DFT results

L12 Al3Sc; AM05; B_0: 94 GPa; vs experimental value: bulk modulus = 91.5 GPa (L12 ordered cubic, 298 K)
O'3-NiNaO2; LDA; ΔE_f: -1.37 eV per atom
beta-K2SO4; r2SCAN+rVV10; ΔE_f: -2.10 eV per atom; vs experimental value: formation enthalpy = -1430 kJ/mol, or -2.1174 eV/atom (298 K)
Ga2SrO4 (space group P2_1/c); r2SCAN+rVV10; ΔE_f: -2.50 eV per atom
Zn2MoO7Se (space group P2_1), based on the r2SCAN crystal structure; DD-r2SCANH with spin-orbit coupling; theoretical energy gap: 6.58 eV
SrNa2GeS4 (space group R3c); r2SCAN0; theoretical minimum direct band gap: 4.91 eV; vs experimental value: band gap = 3.8 eV (powder, optical absorption edge)
Bi12TiO20 (space group I23); HSEsol; theoretical minimum direct band gap: 3.92 eV
beta-MnS; r2SCAN+D3; unit-cell parameter a: 5.504 Å; vs experimental value: a = 5.606 Å (β, B3)
Nd10OSe14 (space group I4_1/acd); r2SCANh; ΔE_f: -2.38 eV per atom
kamiokite (Mo3Fe2O8); B3LYP; unit-cell parameter a: 5.811 Å; cell parameter along the c axis: 10.196 Å; vs experimental value: a = 5.781, c = 10.06 Å (diffraction)
CsTa3O12Se2 (space group P-3m1); optB88-vdW; unit-cell parameter a: 5.591 Å; cell parameter along the c axis: 10.454 Å; vs experimental value: a = 5.515, c = 10.571 Å (293 K, diffraction)
beta-CrK2O4; PBE+D3 (remark: the highest polar mode's); zone-center transverse-optic mode frequency ω_TO: 945 cm⁻¹
Nd4InSbS9 (space group P43212); HSE06; V/N: 24.2 Å³ per atom; vs experimental value: volume = 23.53 Å³/atom (293 K, diffraction)
CaZn2N2 (space group P-3m1); r2SCAN+D3; ΔE_f: -0.60 eV per atom
FeNdO3 (space group Pnma); rVV10; V/N: 12.3 Å³ per atom; vs experimental value: volume = 11.82 Å³/atom (293 K, diffraction)
Sn4Ni3 (space group C2/m); OFR2; isotropic shear modulus: 54.8 GPa; polycrystalline Young's modulus E: 142 GPa; isotropic Poisson's ratio: 0.297; C11: 204 GPa; C12: 76.3 GPa; C13: 73.7 GPa; vs experimental value: shear modulus = 50 GPa (293 K, from Young's modulus and Poisson's ratio measured in compression), Young's modulus = 133.3 GPa (monoclinic), Poisson's ratio = 0.33 (monoclinic)
cubic TiBr4; HSE06+D3; unit-cell parameter a: 11.008 Å; vs experimental value: a = 11.27 Å (D1_1 (SnI4 type), diffraction)
natalyite (VNaSi2O6); rVV10; theoretical minimum direct band gap: 0.39 eV
antifluorite Li2Se; revPBE; ΔE_f: -1.23 eV per atom; vs experimental value: formation enthalpy = -401.8 kJ/mol
NiLu (space group Pnma); B3LYP; unit-cell parameter a: 6.999 Å; unit-cell edge length b: 4.115 Å; cell parameter along the c axis: 5.354 Å
phenakite-type MoLi2O4; r2SCAN+rVV10; V/N: 13.2 Å³ per atom; vs experimental value: volume = 13.49 Å³/atom (150 K, diffraction)
Mn2BaSb2 (space group I4/mmm); PBE; m_spin(Mn): 3.70 Bohr magnetons; vs experimental value: ordered moment = 3.83 μB (tetragonal ThCr2Si2-type, single crystal, for Mn, 6 K, single-crystal neutron diffraction)
ZrO2 (space group P4_2/nmc); r2SCAN+rVV10; ΔE_f: -3.78 eV per atom; vs experimental value: ZrO2 (monoclinic, P21/c): formation enthalpy = -261.5 kcal/mol (298 K)
LuMnO3 (space group P63cm); r2SCAN+D4; theoretical energy gap: 1.01 eV; vs experimental value: band gap = 1.1 eV (single crystal, onset of optical conductivity)
rutile MgF2 (space group P42/mnm); PBE; B_0: 91 GPa; vs experimental value: bulk modulus = 105.1 GPa (Brillouin scattering at room temperature)
Ni5Pr (space group P6/mmm); r2SCAN+rVV10 (remark: 4f moments left out); m_spin(Ni): 0.49 Bohr magnetons
NdTe2 (space group P4/nmm); LDA; V/N: 28.9 Å³ per atom; vs experimental value: volume = 29.30 Å³/atom (diffraction)
Na2Mg(CO3)2 (space group R-3); rVV10; unit-cell parameter a: 4.961 Å; cell parameter along the c axis: 16.368 Å; vs experimental value: a = 4.942, c = 16.406 Å (single crystal, single-crystal X-ray diffraction)
α-GeSe; r2SCAN; unit-cell parameter a: 11.187 Å; cell parameter along the c axis: 4.683 Å; vs experimental value: a = 10.818, b = 3.833, c = 4.388 Å (powder XRD, on the paper's own axes)
rock-salt AgCl (space group Fm-3m); r2SCAN; longitudinal acoustic velocity (v_L): 3.35 km/s; shear sound velocity: 1.23 km/s; characteristic Debye temperature Θ: 148 K; vs experimental value: longitudinal speed of sound = 3.114 km/s (rock salt, 295 K, Hill average of single-crystal elastic constants, ultrasonic pulse), transverse speed of sound = 1.206 km/s (rock salt, 300 K, Hill average of single-crystal constants, ultrasonic pulse), Debye temperature = 180 K (calorimetric, fit at T near theta/2)
V (space group Im-3m); HSE06+D3; characteristic Debye temperature Θ: 296 K; vs experimental value: Debye temperature = 380 K (bcc, calorimetric)
HoPO4 (space group I41/amd); LAK; ΔE_f: -3.32 eV per atom; vs experimental value: formation enthalpy = -1972 kJ/mol (powder, 298.15 K, oxide-melt solution calorimetry)